First-principles data

K8Au4P2BiSb in Imm2 by MACE-MPA-0 (machine-learned potential) → volume 32.8 Å³/atom
ZrTiN2 in C2/m by DFT (PBEsol) → volume 10.6 Å³/atom
Pb4S3 in C2/m by SevenNet-l3i5 (machine-learned potential) → volume 28.4 Å³/atom
Sr3In2P4 in Pnnm by r²SCAN+D4 → volume 26.7 Å³/atom
Ru3Rh3Co2 in R-3m by DFT (PBEsol) → volume 12.8 Å³/atom
Ga2Al3P2Sb3 in Cm by r2SCAN meta-GGA → volume 25.5 Å³/atom
intermetallic Mo5Al3 in I4/mcm by PET-MAD-S 1.6 (machine-learned potential) → volume 15.2 Å³/atom
barium antimonide (BaSb2) in I41/amd by SOGGA → volume 31.1 Å³/atom [experimental value: BaSb2 (P21/m): volume = 35.13 Å³/atom (diffraction)]
terbium silver telluride (TbAgTe2) in P-421m by DFT (PBEsol) (remark: not the ground state) → volume 28.4 Å³/atom
intermetallic Nb5Mo4Ru in P4/mmm by r2SCAN meta-GGA → volume 16.5 Å³/atom
ScCu2Ga3 in P6/mmm by r2SCAN meta-GGA → volume 15.3 Å³/atom
wurtz-stannite CdAg2SiS4 by DFT (PBEsol) → volume 21.5 Å³/atom